DFT results

[r2SCAN] Ba2GeSe4 in Ama2: static dielectric constant κ = 11
[PET-OMat-S (machine-learned potential)] ZnAuPd in Cm, monoclinic, -0.75% biaxial strain in the (001) plane: atomic volume = 16 Å3/atom
[r2SCAN] Y₂In₃SbTe₆ in Cm, monoclinic: atomic volume = 35 Å3/atom
[PBEsol] V₃NbIr₄ in I4/mmm, tetragonal: ΔH_f = -0.5 eV per atom
[r2SCAN] GeSnS2 in C2/m: average of the 6 shortest interatomic distances from the Ge site = 2.757 angstrom
[revPBE0] Ga₄In₂AsP₃Sb₂ in C2, monoclinic: calculated bandgap = 1.3 eV
[PET-OMat-S (machine-learned potential)] Ni₄CoMn in Pmm2, orthorhombic, at 20 GPa: lowest q = 0 optical phonon frequency ν_opt (minus sign if imaginary) = 126.0 1/cm
[BEEF-vdW] inverse Heusler CoFe₂Si in F4̄3m, cubic: net magnetic moment μ = 1.2 μ_B/atom [observed: saturation moment per atom 1.22 μB (polycrystal, 5 K, SQUID magnetometry at 5 T)]
[SevenNet-0 (machine-learned potential)] TiSiO4 in I-4 (remark: without LO-TO splitting): maximum zone-center phonon frequency (no LO-TO splitting) = 1060 1/cm
[r2SCAN] KRbS in P4₂/mmc, tetragonal (remark: without LO-TO splitting): maximum zone-center phonon frequency (no LO-TO splitting) = 185 1/cm
[rev-vdW-DF2] SiSTe in R3̄m, rhombohedral, +1.5% biaxial strain in the (0001) plane (remark: without LO-TO splitting): maximum zone-center phonon frequency (no LO-TO splitting) = 406 1/cm
[HSE06] SnSc₂Se₃S in Cm, monoclinic: direction-averaged hole mass m_h (harmonic mean) = 0.426 m₀, E_mix (ref. Sc₂SnSe₄ and Sc₂SnS₄, both C2/m) = -4.422 meV per atom
[r2SCAN+rVV10] In₂Co₃Ge in Cmmm, orthorhombic: atomic volume = 14 Å3/atom
[HSE06] InAu₂Y₃ in P4/mmm, tetragonal, +2% biaxial strain in the (100) plane, other dimensions held (remark: without LO-TO splitting): maximum zone-center phonon frequency (no LO-TO splitting) = 159 1/cm
[HSE06] Al3PSb2 in P3m1, +1.6% uniaxial strain along [0001]: calculated smallest direct gap = 0.893 eV
[DD-r2SCANH] Al₂InScN₄ in P2/m, monoclinic, at 6 GPa: calculated smallest direct gap = 3.310 eV
[PBEsol] BaO₄IBr in Aea2, orthorhombic: m_e* = 0.64 m₀
[rVV10] SiS in Cmc2₁, orthorhombic, +2% biaxial strain in the (010) plane: atomic volume = 23 Å3/atom
[HISS] AlGaSb₂ in P2/m, monoclinic: calculated bandgap = 0.6 eV
[PBEsol] Cs4Br2IClF4 in Amm2: static dielectric constant κ = 10
[PBEsol] ZnPdScY in Amm2, orthorhombic: atomic volume = 20 Å3/atom
[r2SCAN+rVV10] PtB in Cmcm, on the lattice of NiB: near-Fermi-level density of states (DOS, window half-width ≈ 0.2 eV) = 0.162 states/eV per atom, mean Fermi velocity ⟨v_F⟩ = 9.394 10⁵ m/s
[HSE06] Al₂MnSi in P6₃/mmc, hexagonal: bulk modulus B_0 = 159 GPa
[r2SCAN] CdCu₃ in Pm3̄m, cubic, on the lattice of Au3Cd: average distance from each atom to its closest neighbor = 2.944 angstrom, average of the 12 shortest interatomic distances from the Cu site = 2.944 angstrom